Formula; Space group; System; Method; Remark; Result; experimental value
Pr3Pd7As4; No. 12; -; r2SCAN; -; "density 9.24 g/cm³; energy above competing phases 8 meV/atom; states at Fermi level 0.41 per eV per atom"; -
Ta6C3N; No. 146; -; r2SCAN; -; "density 14.91 g/cm³; energy above competing phases 74 meV/atom; cohesive energy 8.30 eV/atom; states at Fermi level 0.45 per eV per atom"; -
Cu2HgSnSe2S2; No. 5; -; HSE06; -; magnetic moment 0.0 μB/atom; -
TiAs; P63/mmc; -; phonons alone in r²SCAN, at 300 K; -; "mean free path of electrons at 300 K in r2SCAN, with any correction for spin-orbit coupling 6.8 nm; phonon-limited resistivity at 300 K in r2SCAN, with any correction for spin-orbit coupling 36.56 μΩ cm"; -
KCuTe2; P21/c; -; r2SCAN; -; "shear modulus 10 GPa; Young's modulus 27 GPa"; -
tritin tetroxide; No. 14; -; r2SCAN; -; "density 5.94 g/cm³; energy above competing phases 15 meV/atom; cohesive energy 4.61 eV/atom"; -
B20 ruthenium monosilicide; -; share: 10; HSE06 with 10% exact exchange; -; band gap by HSE06 with 10% exact exchange 0.40 eV; band gap = 0.31 eV (activated resistivity)
D022 NbGa3; -; -; PBEsol with the coupling to phonons; -; Sommerfeld coefficient γ 1.93 mJ/(mol K²); -
scheelite strontium tungstate; -; -; r²SCAN for the defects, against the other code's G0W0 band edges; -; "p-type doping limit above G0W0's valence-band top 1.82 eV; n-type doping limit below G0W0's conduction-band bottom 1.00 eV"; -
CaMnC; No. 129; -; r2SCAN; -; bulk modulus 71 GPa; -
Lu3Co2Ge7; No. 65; -; r²SCAN, harmonic; -; "lowest optical phonon at Γ (negative if imaginary) by r2SCAN 32 cm⁻¹; highest phonon at Γ without the LO shift by r2SCAN 316 cm⁻¹; lowest phonon among the waves that double the cell (negative if imaginary) by r2SCAN -40 cm⁻¹; most imaginary phonon (negative, or 0 if there is none) by r2SCAN -40 cm⁻¹; top of the phonon spectrum by r2SCAN 331 cm⁻¹"; -
CrB-type LaGa; -; wavelength: 633, thickness: 10; PBEsol, from the optical spectrum; -; plasma energy of the free electrons 2.70 eV; -
BaMg2F6(1 1 1) surface; No. 62; -; r2SCAN; -; surface energy 0.7 J/m2; -
Cd3MnTe4; No. 25; -; r²SCAN+rVV10; -; bulk modulus 43 GPa; -
Mg3Bi2O; Cmcm; -; r²SCAN+rVV10; -; "width of the clear window above the lowest plasmon 0.00 eV; width of the hyperbolic range of photon energy 1.90 eV; chroma C* 24; lightness L* 78; redness a* -1; yellowness b* 24"; -
Mg5Al2Te8; No. 119; -; HSE06; -; "computed least direct gap 2.28 eV; density 3.99 g/cm³; energy above competing phases 27 meV/atom"; -
MgHg3S4; No. 121; -; HSE06; -; computed least direct gap 1.37 eV; -
lead diselenide; No. 140; -; r²SCAN+rVV10; -; magnetic moment 0.0 μB/atom; -
LaIrSi-type BaPtAs; -; -; r²SCAN+rVV10; -; magnetic moment 0.0 μB/atom; -
double perovskite LiBa2ReO6; Fm-3m; -; r2SCAN; -; magnetic moment 0.0 μB/atom; -
V2SiO5; Fddd; -; r²SCAN+U; -; formation energy -2.8 eV/atom; -
InAlAs2; No. 160; -; r2SCAN; -; "shear modulus 36 GPa; Young's modulus 91 GPa"; -
Cu3GaS4; No. 121; -; Boltzmann equation in r²SCAN; "without scattering by electrons; metallic, and in good metals electrons carry most of the heat; the lattice part leaves out scattering by electrons, so may be too high"; "electronic thermal conductivity by Wiedemann Franz at 300 K (r2SCAN) 26.00 W/(m K); ratio of the best direction's lattice thermal conductivity to the worst's at 300 K by the Boltzmann equation in r2SCAN 1.07; lattice thermal conductivity in its worst direction at 300 K by the Boltzmann equation in r2SCAN 20.91 W/(m K); mean lattice thermal conductivity at 300 K by the Boltzmann equation in r2SCAN 21.42 W/(m K)"; -
Sc3Ge7; No. 65; -; linear response in r²SCAN; -; electron-phonon coupling λ 0.52; -
Ta2WRe; No. 225; -; r2SCAN; -; volume 16 Å³/atom; -
Ag2AlBS4; No. 82; -; the Bethe-Salpeter equation for an X-ray absorption spectrum (on r²SCAN's bands); -; cross-section at the first peak of the S K edge by the Bethe-Salpeter equation 0.27 Mb; -
Gd2SeI2; R-3m; -; r²SCAN+rVV10; -; "largest atomic moment 7.09 μB; magnetisation 0.00 T; size of the spin polarisation at Fermi level 0.00 %; lead of parallel spins over the best other order -45 meV per magnetic atom"; -
CaGeSe2; No. 6; -; r²SCAN+rVV10; -; "shear modulus 23 GPa; Young's modulus 59 GPa"; -
BaSr4O5; C2/m; -; r2SCAN; -; formation energy -2.9 eV/atom; -
C15 ZrZn2(3 1 1) surface; -; -; r2SCAN; -; surface energy 1.7 J/m2; -
LaCoGe2; No. 63; -; r2SCAN; -; "shear modulus 54 GPa; Young's modulus 136 GPa"; -
BaAgSeF; P4/nmm; -; the Bethe-Salpeter equation for an X-ray absorption spectrum (on r²SCAN's bands); -; cross-section at the first peak of the F K edge by the Bethe-Salpeter equation 0.85 Mb; -